r²SCAN+rVV10 predicts that Pd2PtAs6 [P21/c] has a density of 8.79 g/cc, a formation energy with respect to competing phases of 0 meV atom⁻¹, a cohesive energy E_c of 4.15 eV atom⁻¹ and a DOS at the Fermi level of 0.03 per eV per atom.

r²SCAN+rVV10 gives Rb2Cu2ZrTe4 [C222, No. 21] a calculated electronic band gap of 1.4 eV.

HSE06 hybrid DFT predicts that Sr16Co7PdMo8O48 [P-1, No. 2] has a density of 5.78 g/cc and a formation energy with respect to competing phases of 24 meV atom⁻¹.

r2SCAN meta-GGA predicts that MgSeO4·2H2O [R3, No. 146] has a calculated electronic band gap of 4.7 eV.

r2SCAN meta-GGA gives Ba23GeSb8(BO3)8 [P3m1, No. 156] a cell volume per atom of 25 A^3/atom.

r2SCAN meta-GGA predicts that MnCu3As2 [P4mm, No. 99] (remark: the magnetic order is undecided) has a largest local moment of 3.97 μ_B, a magnetisation μ_0M of 0.56 T, a magnitude of the spin polarisation P at the Fermi energy of 41 % and an energy of the lowest non-ferromagnetic order relative to the ferromagnetic state of 1 meV per magnetic atom.

r2SCAN meta-GGA gives a neutral vacant Al site in Mo3Al2B12 [Cmmm, No. 65] a change in total cell magnetization due to one vacancy of 0.00 μ_B.

r2SCAN meta-GGA predicts that K5Li3BaMgNi2As4S4 [P-1, No. 2] has a density of 3.17 g/cc, a formation energy with respect to competing phases of 53 meV atom⁻¹ and a cohesive energy E_c of 3.35 eV atom⁻¹.

r²SCAN+rVV10 gives Gd5IrTe4 [I4/m] a density of 8.40 g/cc, a formation energy with respect to competing phases of 19 meV atom⁻¹, a cohesive energy E_c of 5.37 eV atom⁻¹ and a DOS at the Fermi level of 0.35 per eV per atom.

HSE06 hybrid DFT predicts that CaYAlGeO6 [Pc, No. 7] has a static k value of 17.

r2SCAN meta-GGA gives Be2SeS [I-42d, No. 122] a density of 3.39 g/cc, a formation energy with respect to competing phases of 10 meV atom⁻¹ and a cohesive energy E_c of 4.34 eV atom⁻¹.

r2SCAN meta-GGA gives BaSrHfGeO6 [F-43m, No. 216] a calculated smallest direct gap of 5.11 eV.

the study of a defect (r²SCAN, against HSE06's band edges) gives N replacing O in MgAl2O4 [P3m1, No. 156] a defect formation energy at mid-gap under the most favorable growth conditions of 1.29 eV.

HSE06 hybrid DFT gives Cs5LaBi4Te10 [C2/m, No. 12] a calculated electronic band gap of 1.7 eV.

r2SCAN meta-GGA gives Li2NbNi9Cu2Sb4 [I4/mmm, No. 139] a magnetic moment per atom of 0.0 Bohr magnetons per atom.

r2SCAN meta-GGA predicts that Dy2Ru2Sn [C2/c] has a density of 10.06 g/cc, a formation energy with respect to competing phases of 11 meV atom⁻¹ and a DOS at the Fermi level of 0.28 per eV per atom.

an optimally tuned hybrid (PBE-based) predicts that skutterudite Sn3Ir2S3 [R-3, No. 148] has a tuned percentage of short-range HF exchange of 17.7 % and a WF spread Ω for the orbital used to tune the hybrid of 5.51 Å².

r2SCAN meta-GGA predicts that SrSiBH [P3m1] (elements: metals) has a formation energy E_f of the most favorable swap defect between two different elements of 0.96 eV.

r2SCAN meta-GGA predicts that BaSr2(O2)3 [C2/m, No. 12] has an E_form of -2.1 eV atom⁻¹.

r2SCAN meta-GGA predicts that the (211) Ba2ZnN2 surface [I4/mmm, No. 139] has a surface energy per unit area of 0.5 J/m^2.

DD-RSH-CAM with spin-orbit coupling predicts that Sr2Ag2SeSF2 [R3m, No. 160] has a calculated lowest direct band-to-band transition energy minus band gap in DD-RSH-CAM of 0.00 eV.

r2SCAN meta-GGA predicts that cubic Cu2Se has a bulk modulus K of 93 GPa.

r²SCAN+rVV10 gives the (010) surface of MgIn2SnN4 [Pc] a surface energy per unit area of 1.6 J/m^2.

r2SCAN meta-GGA predicts that Sr4PbO6 [R-3c] has a magnetic moment per atom of 0.0 Bohr magnetons per atom.

r²SCAN+U predicts that Cm2MoO6 [C2/c, No. 15] has a cell volume per atom of 14 A^3/atom.

HSEsol gives SrLaGaO4 [Cmcm, No. 63] an E_form of -2.9 eV atom⁻¹.

r2SCAN meta-GGA predicts that KTa3O8 [Cmcm] has a modulus of rigidity (G) of 25 GPa and an E of 66 GPa.

r2SCAN meta-GGA gives BaCu3Al2 [Cmmm, No. 65] a density of 5.72 g/cc, a formation energy with respect to competing phases of 131 meV atom⁻¹, a cohesive energy E_c of 3.61 eV atom⁻¹ and a DOS at the Fermi level of 0.45 per eV per atom.

r2SCAN meta-GGA predicts that YF3 [P-3c1, No. 165] has a r2SCAN electronic dielectric constant of 2.65. In the lab, YF3 (Pnma) shows an electronic permittivity of 2.397 (along b, 295 K, polarized infrared reflectance).

DFT (PBEsol) predicts that Rb2CuVTe2Se2 [C2/c] has a density of 4.62 g/cc and a formation energy with respect to competing phases of 2 meV atom⁻¹.

r²SCAN+rVV10 gives the (021) HgSn15S16 surface [Cmc21, No. 36] a surface energy per unit area of 0.4 J/m^2.

r²SCANh gives La9Ta2PoO21 [C2/m] (element: H) a mean hydrogen binding energy at interstitial sites of 0.95 eV, a volume expansion upon H insertion of 0.9 %, a number of H atoms inserted per formula unit of 0.5 and a calculated energy gap E_g of the hydrogen-filled host of 1.24 eV.